Simulation summary

formula, space group, theory, K0 [GPa], experiment
CuAs2O4, "P4_2/mbc, no. 135", "SCAN, Reuss's bound, as under hydrostatic pressure", 34, -
scheelite-type LiLuF4, -, PBE+D3, 87, "bulk modulus 85 GPa (scheelite, 298 K, Birch-Murnaghan fit, synchrotron powder XRD)"
monoclinic Cu2GeS3, "Cc, no. 9", r²SCAN, 82, -
otavite (CdCO3), "R-3c, no. 167", "rVV10, Reuss's bound, as under hydrostatic pressure", 92, bulk modulus 97 GPa
B6O, R-3m, LAK, 234, bulk modulus 181 GPa
hexagonal Fe2P, -, MS2, 218, bulk modulus 165 GPa (powder)
InN, -, "PET-MAD, Reuss's bound at 300 K, on a structure that the potential relaxed and DFT didn't", 135, "bulk modulus 125 GPa (wurtzite, X-ray diffraction)"
rutile ZnF2, "P4_2/mnm, no. 136", "PET-MAD, Reuss's bound at 300 K, on a structure that the potential relaxed and DFT didn't", 107, bulk modulus 105.2 GPa (adiabatic)